RbLaF4 (Pnma): calculated and measured properties

Volume: lab: 16.84 Å³/atom (295 K, diffraction) | calculated: DFT-r2SCAN 16.77 Å³/atom; DFT-HSE06 17.02 Å³/atom